Task: estimate the r2SCAN+rVV10 result for Hf2NbIn (#63).
Answer: volumetric mass density 11.50 g/cm3, signed distance to the hull of all other phases (positive above) 16 meV/atom, cohesive energy of the solid 5.87 eV atom⁻¹ and total DOS at the Fermi energy 0.82 per eV per atom

Task: estimate the DFT-r2SCAN result for Tl3Cu3Ta2S8 (#5).
Answer: formation energy per atom -0.8 eV atom⁻¹

Q: What does DFT-r2SCAN give for calcium acid pyrophosphate (#15)?
A: The modulus of elasticity in shear is 28 GPa and the E is 70 GPa.

Q: What does r2SCAN+rVV10 give for CaCdW2O8 (I-4)?
A: The modulus of elasticity in shear is 32 GPa and the E is 88 GPa.

Q: What does DFT-r2SCAN give for Y5Ga3 (P63/mcm)?
A: The elongation of the equilibrium morphology is 1, the flatness of the Wulff polyhedron is 1.136, the area fraction of the dominant facet family in the Wulff shape is 29 %, the area-averaged γ of the equilibrium crystal shape (ECS) is 1.13 J/m², the E_form (5 nm NP) is -0.352 eV atom⁻¹ and the sphericity of the Wulff shape is 0.97.

Q: What does r2SCAN+rVV10, against HSE06's band edges give for a N atom occupying an O lattice site (N_O) in O1-nickel dioxide (#164)?
A: The deepest defect transition level, from the nearer of the VBM and CBM is 0.88 eV, the donor energy level below the bottom of the conduction band is 1.86 eV, the acceptor ionization energy is 1.60 eV, the classical capture barrier height in the configuration coordinate diagram is 3.01 eV and the peak position of the acceptor luminescence band is 1.43 eV.

Task: estimate the DFT-r2SCAN result for YAlC (#129).
Answer: modulus of elasticity in shear 77 GPa and E 186 GPa

Task: estimate the derived from HSE06, and from the study of self-trapping (r2SCAN, with the carrier's self-interaction removed), with any spin-orbit correction result for wakefieldite (yttrium orthovanadate).
Answer: calculated separation of the self-trapped hole level from the CBM (any SOC correction included in the gap) 3.69 eV

Task: estimate the DFT-r2SCAN result for Cu3ScO6 (#65).
Answer: maximum atomic magnetic moment μ_max 0.92 μB, magnetization 0.00 T and energetic preference for ferromagnetism over the lowest-lying alternative ordering -66 meV per magnetic atom

In the lab, Ti5Si3 (P63/mcm) shows a bulk modulus of 140 GPa (single crystal, Hill average of elastic constants measured by resonance).
Task: estimate the DFT-r2SCAN result for Ti5Si3 (P63/mcm).
Answer: K_0 148 GPa

Task: estimate the DFT-r2SCAN result for a neutral Nb-site vacancy (V_Nb) in NbIrSi (#62).
Answer: change in net spin moment caused by a single vacancy 0.00 μB

Q: What does optB86b-vdW give for Ta3Te2 (#139)?
A: The volumetric mass density is 11.87 g/cm3, the signed distance to the hull of all other phases (positive above) is 4 meV/atom and the total DOS at the Fermi energy is 0.50 per eV per atom.

Q: What does r2SCAN+U give for La4MgMo2O12 (C2/m)?
A: The formation energy per atom is -3.1 eV atom⁻¹.

Task: estimate the DFT-r2SCAN result for a neutral O-site vacancy (V_O) in Bi2TiO5 (#36).
Answer: change in net spin moment caused by a single vacancy 0.00 μB

In the lab, SrSnO3 (Pnma) shows a band gap of 3.9 eV (powder, 295 K, UV-Vis-NIR reflectance).
Task: estimate the DFT-HSE06 result for SrSnO3 (R-3).
Answer: calculated VBM–CBM gap 4.5 eV

Q: What does DFT-r2SCAN give for Ag4SiO4 (P42/n)?
A: The ion-clamped dielectric constant (r²SCAN) is 5.32.

Task: estimate the DFT-r2SCAN result for Sr8Nb8O24N (#47) (spin-restricted).
Answer: V/N 13 Å³/atom

Task: estimate the r2SCAN+U+rVV10 result for the (112) facet of strontium copper tellurate (#87).
Answer: ionization potential (IP) 6.6 eV

Task: estimate the DFT-r2SCAN result for the (331) facet of luzonite-type In0.25Ga0.75P (remark: may be polar).
Answer: E_surf 1.0 J/m²

Task: estimate the r2SCANh result for Sr16Ge7O28(PO4) (#1).
Answer: calculated VBM–CBM gap 0.0 eV

Task: estimate the r2SCAN+rVV10 result for CeBi3Se6 (#11).
Answer: K_0 40 GPa

Task: estimate the DFT-r2SCAN result for In2Hf4N3 (#164).
Answer: magnetization M 0.0 μ_B/atom

Q: What does rev-vdW-DF2 give for LaIn2Te4 (#166)?
A: The formation energy per atom is -0.6 eV atom⁻¹.

As measured, Ir3Si2 (P63/mmc) has a linear thermal expansion coefficient of 8.33 10⁻⁶/K (powder, 298 to 1373 K, high-temperature X-ray diffraction).
Task: estimate the r2SCAN, quasi-harmonic to first order result for Ir3Si2 (#164).
Answer: r²SCAN orientation-averaged coefficient of linear thermal expansion at 300 K 7.2 ppm/°C, average linear thermal expansion coefficient from 300 to 1000 K calculated with r2SCAN 7.7 ppm/°C, thermodynamic Gruneisen parameter γ_th at T = 300 K from the r2SCAN meta-GGA 2.08 and thermal pressure coefficient αK_T at 300 K calculated with r²SCAN 5.45 MPa/K

Task: estimate the r2SCAN+rVV10 result for the (110) facet of orthorhombic perovskite bismuth indate (#33) (remark: about 0.7 eV more on a face of like energy; a learned potential puts a cut that couldn't be used 0.13 J/m² lower).
Answer: semilocal EA 2.18 eV and semi-local DFT ionization potential (IP) 5.59 eV

Q: What does DFT-HSE06 give for a neutral O-site vacancy (V_O) in ZnGaAlO4 (#74) (O-rich)?
A: The formation energy E_f is 5.3 eV.

Task: estimate the optB86b-vdW result for AsSe2 (#5).
Answer: formation energy per atom -0.1 eV atom⁻¹

Task: estimate the DFT-r2SCAN result for the (112) facet of TiPtSi (#62) (slab: large).
Answer: hydrogen adsorption energy calculated with the r²SCAN functional -0.82 eV, nitrogen adsorption energy calculated with the r²SCAN functional -1.66 eV and difference in adsorption energies (H minus N) at the r²SCAN level 0.832 eV

Task: estimate the DFT-HSE06 result for Tb3GaS2 (#139) (spin-restricted) (remark: 4f levels left out).
Answer: calculated VBM–CBM gap 0.0 eV

Q: What does r2SCAN+rVV10 give for CaCr4C4 (#87)?
A: The magnetization M is 0.3 μ_B/atom.

Q: What does DFT-r2SCAN give for ordered Ba0.125Ca0.875NbO4 (#1)?
A: The K_0 is 98 GPa.

Task: estimate the the study of a defect (r2SCAN, against HSE06's band edges) result for an O-site vacancy (V_O) in magnesium oxide.
Answer: defect formation enthalpy at mid-gap E_F under the growth conditions most favourable to the defect 0.78 eV